Computed values

InGaSc₂N₄ [#6] / DFT-PBEsol / volume 13.7 Å³ per atom
SiSbAsO₇ [#173] / PET-MAD-S 1.6 (machine-learned potential) / volume 13.8 Å³ per atom
NbNO [#109], uniaxial strain ε = -1% along [110] / DFT-PBE / volume 13.4 Å³ per atom; vs experimental value: unstrained NbNO (P21/c): volume = 10.65 Å³/atom (diffraction)
NaH₄N₃C₃O₄ [#2], uniaxial strain ε = +2% along [001] / PBE+D3(BJ) / volume 9.9 Å³ per atom; vs experimental value: unstrained NaH4N3C3O4 (P-1): volume = 9.97 Å³/atom (296 K, diffraction)
ordered AlP₀.₅As₀.₅ [#156] / SCAN / volume 21.6 Å³ per atom
rock-salt silver monofluoride / PET-OMat-S (machine-learned potential) / volume 15.8 Å³ per atom; vs experimental value: volume = 14.89 Å³/atom (diffraction)
CaMn2Sb2 [P-3m1], at 2 GPa / DFT-PBEsol / volume 23.2 Å³ per atom
Ba₃Zr₂S₄Te₃ [#107], 2 GPa / PET-OMAD-S (machine-learned potential) / volume 29.4 Å³ per atom
Ti [Im-3m] / RPBE / volume 17.8 Å³ per atom; vs experimental value: volume = 17.68 Å³/atom (298 K, diffraction)
AlWMo [#44], 8 GPa / PET-OMat-S (machine-learned potential) / volume 15.1 Å³ per atom
InS [I4/mcm] / DFT-PBEsol / volume 24.2 Å³ per atom; vs experimental value: InS (Pnnm): volume = 23.29 Å³/atom (diffraction)
CrCoNi2B4 [Pm] / DFT-PBE / volume 8.1 Å³ per atom
W₃Ge₂Si₄ [#139], +0.75% (001) biaxial strain / PET-OMAD-S (machine-learned potential) / volume 14.0 Å³ per atom
AlGaHfMoO8 [Cm] / PET-MAD-S 1.6 (machine-learned potential) / volume 12.3 Å³ per atom
Sr₂Fe₂OS₂F₂ [#139] / DFT-PBE / volume 16.5 Å³ per atom; vs experimental value: volume = 16.32 Å³/atom (293 K, diffraction)
SnSiGe2 [P3m1] / PET-OMAD-S (machine-learned potential) / volume 24.7 Å³ per atom